Computed values

[r2SCAN+rVV10] BiCdSe2Cl (space group C2/m): V/N = 26.3 Å³/atom
[r2SCAN] AcRu2As2 (space group I4/mmm): V/N = 20.2 Å³/atom
[LDA] ordered In0.5Ga0.5N (space group Pna2_1): V/N = 12.9 Å³/atom
[r2SCAN+rVV10] ordered Ta0.5Nb0.5SeS2 (space group P2_1/m): V/N = 19.9 Å³/atom
[PBE] Pd2ZrIn (space group Fm-3m): V/N = 18.2 Å³/atom
[r2SCAN+rVV10] NaAgIn4Pb (space group P4/mmm): V/N = 25.2 Å³/atom
[r2SCAN+D4] Cd2O5S (space group C2/m): V/N = 15.0 Å³/atom
[r2SCAN] CuNa5PoO2 (space group P4/mmm): V/N = 21.0 Å³/atom
[r2SCAN] Sn2PbGeS4 (space group R3m): V/N = 24.5 Å³/atom
[optB86b-vdW] Ge2Sb2Se5 (space group P-3m1): V/N = 25.0 Å³/atom
[HSE06+D3] 3R-MoS2 (space group R3m): V/N = 16.6 Å³/atom; vs experiment: volume = 17.73 Å³/atom (diffraction)
[r2SCAN] Ru2MnV (space group Fm-3m): V/N = 13.4 Å³/atom
[r2SCAN+rVV10] ordered K0.5Na0.5H (space group Fd-3m): V/N = 17.7 Å³/atom
[r2SCAN] Ac2MgZrO6 (space group P21/c): V/N = 13.8 Å³/atom
[r2SCAN+rVV10] TlFeS2 (space group P42/mmc): V/N = 22.2 Å³/atom; vs experiment: TlFeS2 (C2/m): volume = 23.69 Å³/atom (diffraction)
[r2SCAN] ScCoO3 (space group R3c): V/N = 9.8 Å³/atom
[r2SCAN+rVV10] BiPd2Te3 (space group P3m1): V/N = 24.9 Å³/atom
[PBEsol] Ti2HoKO6 (space group Pmc2_1): V/N = 11.4 Å³/atom
[r2SCAN] PbGeO3 (space group Pm-3m): V/N = 11.4 Å³/atom; vs experiment: PbGeO3 (R-3): volume = 17.08 Å³/atom (293 K, diffraction)
[r2SCAN+rVV10] Nb9Pd (space group Cmmm): V/N = 17.5 Å³/atom
[r2SCAN+rVV10] TlPdKAs2 (space group Cmcm): V/N = 26.9 Å³/atom
[vdW-DF3-opt2] RbPtSi (space group P4/nmm): V/N = 31.7 Å³/atom
[r2SCAN] InSrLiN2 (space group P2/m): V/N = 14.7 Å³/atom
[r2SCAN+D4] silver tetrachloroaurate (space group C2/c): V/N = 24.3 Å³/atom; vs experiment: volume = 24.88 Å³/atom (diffraction)